First-principles data

| Crystal | Space group | Case | Method | Remark | Electron effective mass [m_e] | expt. |
|---|---|---|---|---|---|---|
| rhombohedral MgAlInSiO6 | #146 | - | r²SCAN | - | 0.38 | - |
| rhombohedral CH6BF4N3 | #160 | P = 1 GPa | HSE06+D3 | - | 2.05 | - |
| rhombohedral InScZnO4 | #160 | (0001)-plane biaxial strain: +2% | revTPSS | - | 0.24 | - |
| tetragonal B7N4P3 | #119 | ε_[100] = +1%, uniaxial | GGA-PBEsol | - | 0.32 | - |
| hexagonal ZnS | - | (11-20)-plane biaxial strain: +3% | AM05 | - | 0.17 | unstrained ZnS (P63mc): electron mass = 0.28 m_e (experimental value quoted from Madelung's 1992 compilation) |
| monoclinic Mo3Se2S2Te2 | #8 | - | r²SCAN+rVV10 | doubtful | 0.66 | - |
| S2As2O9 | P21/c | at 1 GPa | rVV10 | - | 1.29 | - |
| rhombohedral Sn2BiNbO6 | #146 | - | LDA | - | 1.14 | - |